pyrite CuS2, -2% uniaxial strain along [111]; DFT (PBEsol); mean atomic volume: 15.4 Å3/atom [expt.: unstrained CuS2 (Pa-3): volume = 16.17 Å³/atom (diffraction)]
Ti2Sn2WSe10, sheet; HSE06 hybrid DFT (remark: doubtful: this k-mesh is coarse for a metal); workfunction: 5.62 eV
PbHgSSe in P4/mmm; rev-vdW-DF2; computed band-gap energy: 0.00 eV
Na2As2SnS6 in P-3; DFT-LDA; computed band-gap energy: 0.79 eV
Co7Hf4Ge6 in #229, -1.5% biaxial strain in the (110) plane; DFT (PBE) (remark: doubtful); ⟨σ∥⟩ (tension positive): -5.707 GPa
ZnCoO2 in #8; DFT (PBEsol); lattice constant a: 5.484 Å; unit-cell parameter b: 3.190 Å; lattice parameter c: 5.245 Å; D_calc: 5.657 g/cm^3; mean nearest-neighbour distance: 1.930 Å; angle β between the conventional lattice vectors a and c: 90.03 degrees
CoKSi3O8 in #2; PBE+U; formation energy per atom: -2.78 eV per atom
SbVSe4 in #187, -2% biaxial strain in the (0001) plane; PBE+D3(BJ); mean atomic volume: 21.7 Å3/atom
PbSeO3, nanosheet, -1.5% biaxial strain in its plane; DFT (PBEsol); EA: 2.17 eV
CoNiIn2 in P4/mmm, -0.8% biaxial strain in the (001) plane; DFT (PBEsol); mean density of states in a window of roughly ±0.2 eV centred on EF: 0.543 states/eV per atom; ⟨vF⟩: 4.740 10⁵ m/s; spin polarization around the Fermi energy: -5.97 %; largest local magnetic moment (spin contribution): 0.669 μB; energy difference ΔE with respect to the unstrained lattice: 0.905 meV atom⁻¹; ⟨σ∥⟩ (tension positive): -0.775 GPa
Sn5CdO6 in #8, +0.75% uniaxial strain along [100]; HSE06+D3(BJ); computed band-gap energy: 0.95 eV
Sc2CH2 in #119; DFT (PBEsol); conduction-band effective mass: 2.04 m0
ordered ZnS0.6Se0.4 in #160, +1.2% uniaxial strain along [1-100]; DFT-LDA; mean atomic volume: 19.9 Å3/atom
Mo4FeNiB4 in C2/m; r2SCAN meta-GGA (remark: doubtful: it includes the strain energy of another functional's geometry); formation energy per atom: -0.42 eV per atom
CdRbI3 in #186; r2SCAN meta-GGA; D_calc: 4.493 g/cm^3; mean nearest-neighbour distance: 3.229 Å; lattice constant a: 8.276 Å; lattice parameter c: 7.210 Å; average I-site bond length (2 nearest neighbors): 3.003 Å
zinc-blende ZnS in F-43m; PET-OMat-S+D3(BJ) (machine-learned potential); mean atomic volume: 19.5 Å3/atom [expt.: volume = 19.09 Å³/atom (diffraction)]